Calculations on Sr4YSc7O16 [Pm] (P = 8 GPa) with HSE06+BSE yield a refractive index at λ = 589 nm from the Bethe–Salpeter equation of 2.115. With HSE06+BSE, we obtain for Sr2IBr3 [P-4m2] a refractive index at λ = 589 nm from the Bethe–Salpeter equation of 2.054. With HSE06+BSE, we obtain for ordered LaIn0.5Ga0.5O3 [R-3] a refractive index at λ = 589 nm from the Bethe–Salpeter equation of 2.125. Calculations on BeMg3SeTeS2 [Cm] (+1.6% [010] uniaxial strain, lateral dimensions fixed) with HSE06+BSE yield a refractive index at λ = 589 nm from the Bethe–Salpeter equation of 2.507. Calculations on Sr6ZrO8 [Fm-3m] (under uniaxial strain of +1.5% in the [111] direction) with HSE06+BSE yield a refractive index at λ = 589 nm from the Bethe–Salpeter equation of 1.973. With G0W0+BSE, we obtain for ordered Ga0.5Al0.5N [P-4m2] (+1.6% (001) biaxial strain, out-of-plane dimension fixed) a refractive index at λ = 589 nm from the Bethe–Salpeter equation of 2.338. Calculations on LiLa2AgO2Se2 [P-4m2] with HSE06+BSE yield a refractive index at λ = 589 nm from the Bethe–Salpeter equation of 2.692. With HSE06+BSE, we obtain for Mg2OS [Pmmn] (+1.6% (001) biaxial strain, out-of-plane dimension fixed) a refractive index at λ = 589 nm from the Bethe–Salpeter equation of 2.288. With HSE06+BSE, we obtain for GaAl6BN8 [P-4m2] (+2% (001) biaxial strain, out-of-plane dimension fixed) a refractive index at λ = 589 nm from the Bethe–Salpeter equation of 2.269. With HSE06+BSE, we obtain for Y2LuAlO6 [R-3] (-2% biaxial strain in the (10-10) plane) a refractive index at λ = 589 nm from the Bethe–Salpeter equation of 2.094. In the lab, Ga2O3 (R-3c) shows a refractive index of 2.01 (film, 269 nm, at 633 nm, spectroscopic ellipsometry). Calculations on alpha-Ga2O3 [R-3c] (-3.6% (10-10) biaxial strain, out-of-plane dimension fixed) with HSE06+BSE yield a refractive index at λ = 589 nm from the Bethe–Salpeter equation of 2.024. Calculations on SrAlInSnO6 [R3] with HSE06+BSE yield a refractive index at λ = 589 nm from the Bethe–Salpeter equation of 1.948.